{"compound": "BeSiSe₃", "space_group": "#36", "system": "no spin", "method": "r2SCAN+rVV10", "average volume per atom [Å^3/atom]": 22.0}
{"compound": "LiSnBi₂Sb", "space_group": "#166", "method": "r2SCAN+rVV10", "average volume per atom [Å^3/atom]": 29.9}
{"compound": "Sb2Te3", "space_group": "Pnma", "method": "r2SCAN+rVV10", "average volume per atom [Å^3/atom]": 33.7, "measured": "Sb2Te3 (R-3m): volume 31.24 Å³/atom (diffraction)"}
{"compound": "Ba₂CeTiO₆", "space_group": "#225", "method": "PBEsol", "average volume per atom [Å^3/atom]": 14.6}
{"compound": "Na₃SnBi₂", "space_group": "#51", "method": "r2SCAN+rVV10", "average volume per atom [Å^3/atom]": 27.0}
{"compound": "Be₂SiP₂Se", "space_group": "#119", "method": "r2SCANh", "average volume per atom [Å^3/atom]": 16.8}
{"compound": "CsTi₃GeBi₄", "space_group": "#191", "method": "r2SCAN", "average volume per atom [Å^3/atom]": 30.5}
{"compound": "ErBiO₄", "space_group": "#13", "method": "r2SCAN", "average volume per atom [Å^3/atom]": 12.8}
{"compound": "CuAu-I ordered InGaAs2", "space_group": "P-4m2", "method": "r2SCAN", "average volume per atom [Å^3/atom]": 25.5}
{"compound": "barium zinc orthosilicate", "space_group": "#33", "method": "r2SCAN", "average volume per atom [Å^3/atom]": 14.6}
{"compound": "NaGa₃N₃H", "space_group": "#36", "method": "HSE06", "average volume per atom [Å^3/atom]": 11.9}
{"compound": "gadolinium metaborate", "space_group": "#9", "method": "r2SCAN", "average volume per atom [Å^3/atom]": 13.9, "measured": "GdB3O6 (C2/c): volume 9.81 Å³/atom (diffraction)"}